1. KCuH2O2 (C2): PBEsol ρ 2.746 g/cm³, average nearest-neighbour interatomic distance 1.397 Å, cell length a 7.238 Å, b 6.027 Å, cell length c 3.971 Å, ∠(a, c) of the conventional cell 107.4 degrees
2. HfSi<sub>5</sub>C<sub>5</sub>Sn (P3m1, No. 156), P = 5 GPa: PBEsol (remark: doubtful) density of states N(E) averaged over approximately E<sub>F</sub> ± 0.4 eV 0.203 states/eV per atom
3. CsCu<sub>2</sub>Br<sub>3</sub> (Cmcm, No. 63), lattice fixed to that of CsCu<sub>2</sub>Cl<sub>3</sub>: revTPSS calculated lowest direct band-gap energy E<sub>dir</sub> 1.856 eV [experiment: unstrained CsCu2Br3 (Cmcm): optical gap 3.89 eV (powder, photoluminescence excitation peak at room temperature)]
4. GaAlP2 (P3m1): CHGNet 0.3.0+D3(BJ) (machine-learned potential) V/N 20.1 Å³/atom
5. MgCdZnO<sub>3</sub> (Cm, No. 8), (001) biaxial strain, ε = +1%: MACE-MPA-0 (machine-learned potential) V/N 13.9 Å³/atom
6. Sn<sub>2</sub>GePb (Pmm2, No. 25): PBEsol ρ 6.469 g/cm³, average nearest-neighbour interatomic distance 2.740 Å, cell length a 4.508 Å, b 4.558 Å, cell length c 6.463 Å, average Pb-site bond length (4 nearest neighbors) 2.813 Å
7. Ti<sub>3</sub>InN<sub>4</sub> (Pm-3m, No. 221): PBE+rVV10L V/N 10.5 Å³/atom
8. Al<sub>4</sub>Se<sub>3</sub>S (P3m1, No. 156), (0001) biaxial strain, ε = +1.5%: r2SCAN conduction-band effective mass 0.73 m0
9. cuprite (Cu<sub>2</sub>O), uniaxial strain ∥ [001]: +0.75%: PBE V/N 13.5 Å³/atom [experiment: unstrained Cu2O (Pn-3m): volume 12.97 Å³/atom (diffraction)]
10. CuGaAsCl, ultrathin sheet, lattice fixed to that of CuScAsCl: LDA density of states N(E) averaged over approximately E<sub>F</sub> ± 0.2 eV 0.689 states/eV per atom
11. Cu<sub>2</sub>CdSnO<sub>4</sub> (P312, No. 149), (10-10) biaxial strain, ε = +3%: r2SCAN density of states N(E) averaged over approximately E<sub>F</sub> ± 0.4 eV 0.154 states/eV per atom
12. In<sub>8</sub>Te<sub>3</sub>Se<sub>3</sub>S<sub>2</sub> (P3m1, No. 156): PET-MAD-S 1.6+D3(BJ) (machine-learned potential) V/N 30.8 Å³/atom